Simulation summary

Cu₃ScSe₃ (#148) by PET-OMat-S+D3(BJ) (machine-learned potential) => volume per atom 17.7 Å^3/atom
rutile tin dioxide (#136), started as Imma by PET-MAD-S 1.6 (machine-learned potential) => volume per atom 12.1 Å^3/atom; vs experiment: volume = 11.92 Å³/atom (diffraction)
SnRuSr₂O₆ (#87) by SevenNet-0 (machine-learned potential) => volume per atom 13.3 Å^3/atom
Al₇N₂P₃As₂ (#44), +1% uniaxial strain along [001] by PET-OMat-S (machine-learned potential) => volume per atom 18.0 Å^3/atom
Sc4YN5 (C2/m) by r2SCAN meta-GGA => volume per atom 12.1 Å^3/atom
GeS2 (Ibam), +1.2% biaxial strain in the (001) plane by PET-OMat-S+D3(BJ) (machine-learned potential) (remark: doubtful: it relaxed to a cell whose proportions differ from the given one's by over 8%) => volume per atom 26.3 Å^3/atom; vs experiment: unstrained GeS2 (I-42d): volume = 22.88 Å³/atom (diffraction)
thortveitite-type indium germanate (#12), at 6 GPa by PET-OMat-S (machine-learned potential) => volume per atom 12.9 Å^3/atom; vs experiment: In2Ge2O7 (C2/m) at ambient pressure: volume = 12.54 Å³/atom (diffraction)
InTe (P63/mmc), -3.6% biaxial strain in the (0001) plane by PBEsol+D3(BJ) => volume per atom 31.4 Å^3/atom; vs experiment: unstrained InTe (Fm-3m): volume = 29.22 Å³/atom (diffraction)
Mo₃TiCN₃ (#156), -0.75% biaxial strain in the (11-20) plane by SevenNet-0 (machine-learned potential) => volume per atom 10.2 Å^3/atom
anatase TiO2 (I41/amd), +0.5% biaxial strain in the (110) plane by GFN1-xTB (tight binding) => volume per atom 10.2 Å^3/atom; vs experiment: unstrained TiO2 (I41/amd): volume = 11.36 Å³/atom (diffraction)
B₂NP (#160), -1% biaxial strain in the (0001) plane by DFT (PBE) => volume per atom 8.7 Å^3/atom
tetragonal BaTiO3 (P4mm), +1% uniaxial strain along [001] by MACE-MPA-0 (machine-learned potential) => volume per atom 13.5 Å^3/atom; vs experiment: unstrained BaTiO3 (P4mm): volume = 12.81 Å³/atom (298 K, diffraction)
SbB₃O₆ (#5) by DFT (PBEsol) => volume per atom 11.1 Å^3/atom
NiCo₂VSi₂ (#31) by DFT (PBEsol) => volume per atom 11.3 Å^3/atom
ScInSe₃ (#194) by DFT (PBEsol) => volume per atom 26.2 Å^3/atom
Ni₃Ru (#59) by CHGNet 0.3.0 (machine-learned potential) => volume per atom 11.5 Å^3/atom